Simulation summary

r2SCAN run on Cu2ZnSnS4 in I-4, Be at the Sn position, 1 out of 4 finished: unit-cell edge length a = 5.349 Å, lattice parameter c = 10.70 Å, average distance from the impurity site to the 4 nearest atoms = 2.145 Å, volumetric strain based on volume per atom = -3.494 %
HSE06 run on In4Ga3As2Sb5 in P1, neutral As-on-Ga antisite (next to 6 Sb), 28-atom supercell, elemental reference states (remark: doubtful: it includes the strain energy of another functional's geometry) finished: E_f = 0.2 eV
HSE06 run on InGa2Al3P6 in C2, (100) face, 5.9 Å thick finished: surface energy per unit area = 0.9 J/m²
SevenNet-0 (machine-learned potential) run on ScCr2Te4 in C2/m finished: Voigt–Reuss–Hill shear modulus = 21.45 GPa, Young's modulus (Voigt–Reuss–Hill average) = 54.46 GPa, VRH Poisson's ratio = 0.270, longitudinal sound velocity vl (polycrystalline) = 3.387 km/s, polycrystalline shear wave velocity = 1.902 km/s, θD from the mean sound velocity = 211.7 K
MACE-MPA-0 (machine-learned potential) run on V2CuGa in P2_1/m finished: volume per atom = 13 Å3/atom
r2SCAN run on Sr2Ir4InGe3 in P-4m2, neutral Ge-on-Ir antisite (site 1 of 3), 30-atom supercell, elemental reference states finished: E_f = 1.9 eV
optPBE-vdW run on Zr3Co2Cu in P4/mmm, (110) face, 9.0 Å thick finished: electron work function = 3.9 eV
HSE06 run on Fr2PtH2 in I4/mmm, (100) face, 8.8 Å thick (remark: doubtful: it includes the strain energy of another functional's geometry) finished: surface energy per unit area = 0.3 J/m²
r2SCAN run on Fe4Co5Ni7 in P2/m, neutral Fe-on-Ni antisite (site 4 of 4), periodic cell with 32 atoms finished: density of states N(E) averaged over approximately EF ± 0.4 eV = 0.669 states/eV per atom, spin polarization around the Fermi energy = -61.07 %, total spin magnetic moment of the cell = 52.66 μB, highest spin magnetic moment among all atomic sites = 3.052 μB
HSE06 run on GdCrO3 in Pnma (remark: not the ground state) finished: calculated energy band gap = 4.0 eV; vs observed: optical gap 3.21 eV (from a Tauc plot for a direct gap, at an unstated temperature, by diffuse reflectance, on a powder)
HSE03 run on HfZrIBr3Cl2 in P1 (remark: doubtful: the cells may differ in a second way, such as a distortion that only some of them made, so their differences needn't come from the stated change) finished: calculated energy band gap = 0.6 eV
r²SCAN+SOC run on Pt2PdAl in Fmmm, Ge substituting for Al, 1 in 8 finished: density of states N(E) averaged over approximately EF ± 0.4 eV = 0.526 states/eV per atom
HSE06 run on Rb2AuCl in R-3m, (10-10) surface, 5.4 Å film finished: calculated energy band gap = 3.0 eV
TASK run on MnGaGe in P4/nmm, Ni at the Ge position, 1 out of 8 finished: density of states N(E) averaged over approximately EF ± 0.4 eV = 0.407 states/eV per atom, spin polarization around the Fermi energy = -29.32 %, total spin magnetic moment of the cell = 25.76 μB, highest spin magnetic moment among all atomic sites = 3.388 μB
SCAN0 run on In3P2As in P6_3mc, neutral As-on-In antisite (next to 3 As and 1 P), periodic cell with 36 atoms finished: calculated largest energy gap near the Fermi level = 1.272 eV, calculated HOMO-LUMO energy gap ΔEHL = 1.272 eV, total spin magnetic moment of the cell = 0.000 μB, highest spin magnetic moment among all atomic sites = 0.000 μB
PBEsol run on Co5CuGa4 in P4/mmm finished: volume per atom = 11 Å3/atom
PET-MAD-S 1.6 (machine-learned potential) run on Ta4Ru in I4/m finished: compression modulus = 169 GPa
r2SCAN run on Sc2AsSb in P63/mmc finished: unit-cell edge length a = 3.997 Å, lattice parameter c = 13.31 Å
PBEsol run on NbMo in Fd-3m, (001) surface, 12.8 Å film finished: electron work function = 3.8 eV
r²SCAN+D3(BJ) run on YRhPtSi2 in I-4m2, neutral Rh-on-Pt antisite, 25-atom supercell, elemental reference states finished: E_f = -0.2 eV
LDA run on MgNiSi in P4/nmm, neutral Mg interstitial, periodic cell with 48 atoms (remark: doubtful: a label or description may not fit the structure that was computed) finished: density of states N(E) averaged over approximately EF ± 0.4 eV = 0.475 states/eV per atom
HISS run on Hf2NbAg in P4/mmm finished: calculated energy band gap = 0.0 eV
r²SCAN+D3(BJ) run on Mg2SeI2 in R-3m, free-standing 2D crystal, 2 ML finished: ionization energy = 6.4 eV
PBEsol run on Fe3PtPd2 in Pmmm finished: magnetic moment per atom = 1.6 μ_B/atom